DFT results

When Ag$_{2}$PbSe$_{2}$ (P-3m1) is calculated with mBJ, the computed smallest direct gap is 1.072 eV.

When In5Ga2P5As2 (R3m) (at 2 GPa) is calculated with GW (G0W0 from PBE), the computed smallest direct gap is 0.971 eV.

When zinc blende BeS (under biaxial strain of -2% in the (110) plane) is calculated with mBEEF, the computed smallest direct gap is 6.063 eV.

When Mg$_{7}$S$_{2}$Se$_{3}$Te$_{2}$ (R3m) is calculated with DD-r²SCANH, the computed smallest direct gap is 2.974 eV.

When Al$_{4}$SrBaS$_{4}$Se$_{4}$ (C222) (at p = 6 GPa) is calculated with DFT-r2SCAN, the computed smallest direct gap is 3.686 eV.

When TiCs$_{2}$Br$_{5}$I (I4mm) (under biaxial strain of +1% in the (110) plane) is calculated with DFT-HSE06, the computed smallest direct gap is 2.395 eV.

When ordered Cd$_{0.5}$Hg$_{0.5}$S (C2) (under biaxial strain of -1.2% in the (010) plane) is calculated with DFT-HSE06, the computed smallest direct gap is 1.760 eV.

When Sr$_{2}$Sb$_{2}$O$_{2}$S$_{3}$ (C2/m) (under biaxial strain of -1.2% in the (001) plane) is calculated with BEEF-vdW, the computed smallest direct gap is 1.351 eV. When unstrained Sr2Sb2O2S3 (P21/c) is measured, the band gap is 2.44 eV (powder, diffuse reflectance).

When 2H-SiC (under uniaxial strain of -3% in the [0001] direction) is calculated with vdW-DF2, the computed smallest direct gap is 4.007 eV. Experiment gives unstrained SiC (cubic, F-43m) a smallest direct gap of 6.0 eV (300 K).

When Al$_{2}$Ga$_{3}$P$_{2}$Sb$_{3}$ (R3m) (under biaxial strain of +1% in the (0001) plane) is calculated with DFT-PBEsol, the computed smallest direct gap is 0.170 eV.

We ran optB88-vdW on AlN (F-43m) (+2% biaxial strain in the (001) plane) and found that its computed smallest direct gap is 3.982 eV. When AlN (F-43m) is measured, the smallest direct gap is 5.93 eV (film, spectroscopic ellipsometry).

We ran DFT-HSE06 on MgSO$_{4}$ (I-4) (under uniaxial strain of +1% in the [001] direction) and found that its computed smallest direct gap is 7.403 eV, its energy relative to the unstrained cell is -0.121 meV/atom and its uniaxial stress, positive in tension is 0.238 GPa.

We ran DFT-HSE06 on scheelite-type ScVO4 (I41/a) and found that its computed smallest direct gap is 3.936 eV. In the lab, ScVO4 (I41/amd) shows an optical gap of 3.49 eV (77 K, lowest band of the luminescence excitation spectrum).

When AgAlS2 (P-4m2) (on the lattice of AgAlSe2) is calculated with DFT-HSE06, the computed smallest direct gap is 2.234 eV. When unstrained AgAlS2 (chalcopyrite, I-42d) is measured, the band gap is 3.13 eV.

We ran DFT-HSE06 on Ag$_{4}$SiGeS$_{6}$ (Cm) and found that its computed smallest direct gap is 1.230 eV.

When Ga2Se2Te (I41md) is calculated with B3PW91, the computed smallest direct gap is 2.966 eV.

We ran DFT-PBEsol on Sc$_{2}$MgO$_{4}$ (R3m) and found that its computed smallest direct gap is 4.080 eV.

When MgNaRbO$_{2}$ (C2/c) (at p = 10 GPa) is calculated with DFT-HSE06, the computed smallest direct gap is 5.071 eV.

When RbLiWO4 (I-4) (-3.6% uniaxial strain along [001], other dimensions held) is calculated with DFT-PBEsol, the computed smallest direct gap is 5.125 eV.

We ran r²SCAN+rVV10 on ordered Al$_{0.5}$Ga$_{0.5}$Se (Cm) (fixed AlGaTe$_{2}$ cell) and found that its computed smallest direct gap is 1.393 eV.

When CuNb3O8 (C2/c) is calculated with DFT-PBEsol, the computed smallest direct gap is 0.743 eV. Experiment gives CuNb3O8 (P21/c) a smallest direct gap of 1.45 eV (powder, optical absorption edge).

We ran evGW0@r²SCAN on CdBeSe$_{2}$ (Pmn2$_{1}$) and found that its computed smallest direct gap is 2.829 eV.

We ran DFT-PBEsol on Cd$_{2}$CaSb$_{2}$ (P-3m1) (at p = 4 GPa) and found that its computed smallest direct gap is 0.482 eV.

We ran DFT-HSE06 on ZrGeO$_{4}$ (C222$_{1}$) and found that its computed smallest direct gap is 6.344 eV.

When MoBa$_{3}$O$_{6}$ (C2/m) is calculated with r²SCAN+D3(BJ), the computed smallest direct gap is 2.774 eV.

We ran r²SCANh on ZnInScSe$_{3}$ (Cmcm) ((010) biaxial strain, ε$_{∥}$ = +2%, ε$_{⊥}$ = 0) and found that its computed smallest direct gap is 2.051 eV, its energy relative to the unstrained cell is 6.017 meV/atom and its mean in-plane stress, positive in tension is 1.851 GPa.

We ran DFT-HSE06 on YKO$_{2}$ (P6$_{3}$/mmc) and found that its computed smallest direct gap is 5.771 eV.

We ran DFT-HSE06 on LaBS$_{3}$ (C2/m) and found that its computed smallest direct gap is 2.881 eV. In the lab, LaBS3 (Pna21) shows a band gap of 3.18 eV.

When Al$_{4}$InSbAs$_{4}$ (Imm2) (at p = 6 GPa) is calculated with r²SCAN+D4, the computed smallest direct gap is 0.550 eV.

When Zn$_{3}$Cd$_{2}$S$_{2}$Se$_{3}$ (Imm2) (under biaxial strain of +1.5% in the (001) plane) is calculated with DFT-HSE06, the computed smallest direct gap is 2.039 eV.

We ran DD-RSH-CAM on B$_{3}$NP$_{2}$ (Imm2) (under uniaxial strain of +1.2% in the [001] direction) and found that its computed smallest direct gap is 2.026 eV.

When VTaN$_{2}$ (P31m) (fixed TaNbN$_{2}$ cell) is calculated with HISS (remark: doubtful), the computed smallest direct gap is 0.665 eV.